Calculated properties

InAuMg [F4̄3m] / r²SCAN, for the best-conducting or the mean polarisation / lowest plasmon energy (best-conducting or mean polarization) 2.78 eV
AuCsS [Cmcm] / r²SCAN, of the electrons alone / n 2.025
Pd₅Cs₆Se₁₂ [P1̄] / r²SCAN+rVV10 / magnetization M 0.00 μB/atom
Al₆GaAg [R3̄m] / r²SCAN / volume 16.2 A^3/atom
TmAg2AsS4 [Cm] / r²SCAN+rVV10 / volume 20.1 A^3/atom
Rb2LiVO4 [Pc] / r²SCAN+rVV10 / theoretical density 3.79 g/cc / E_coh 4.89 eV per atom
NbO₂Br (niobium dioxide bromide) [Cm] / r²SCAN+rVV10 / volume 20.2 A^3/atom
Mg3Ag12Cd3Al2 [R-3m] / r²SCAN, from the optical spectrum / free-carrier plasma energy 7.46 eV
CuScAsBr [P3̄m1] / r²SCAN / magnetization M 0.00 μB/atom
HgBaO₂ [P6₃22] / HSE / calculated bandgap 3.80 eV
Ti2O3F [P4/mmm], double counting: following, kelvin: 600 / PBEsol+DMFT at 600 K, paramagnetic / PM-state E_gap (DMFT) 0.0 eV / DMFT mass enhancement 1/Z 1.2 / linear specific-heat coefficient γ (DMFT, per f.u.) 3.7 mJ/(mol K²) / largest long-lived local moment along one axis in paramagnetic DMFT 0.1 μ_B / maximum root-mean-square z component of the instantaneous local moment in DMFT 1.24 μ_B
YAgHg [P-6m2] / r²SCAN+rVV10 / transport spin polarisation Pt (negative for minority spin) 0.0 % / rms electron velocity at the Fermi level 5.69 10⁵ m/s / ωp,min over all directions 4.06 eV / resistivity–mean free path product 16.9 10⁻¹⁶ Ω m² / resistivity × electron MFP, best axis 13.6 10⁻¹⁶ Ω m² / resistivity–mean free path product along the least favorable axis 19.4 10⁻¹⁶ Ω m²
Li6BaPd [Imm2] / r²SCAN / formation energy -0.11 eV per atom
HfAgRbTe₃ [Cmcm] / r²SCAN+rVV10 / volume 31.1 A^3/atom [observed: HfAgRbTe3 (P21/m): volume 31.51 Å³/atom (diffraction)]
Na5BiMo4O16 [I41/a], temperature: 300 / Boltzmann equation in PET-MAD, on a structure that the potential relaxed and DFT didn't / relative weight of the Wigner coherence term in κ_lat at 300 K (BTE with an ML interatomic potential) 45 % / MLIP-BTE ratio of four-phonon to total scattering for heat-conducting modes at T = 300 K 10 % / mean free path above which phonons carry half of the heat at 300 K (Boltzmann transport, machine-learned potential) 13.4 nm
K₂ZnC₂O₆ [R3̄m] / HSE / calculated minimum direct energy gap 5.05 eV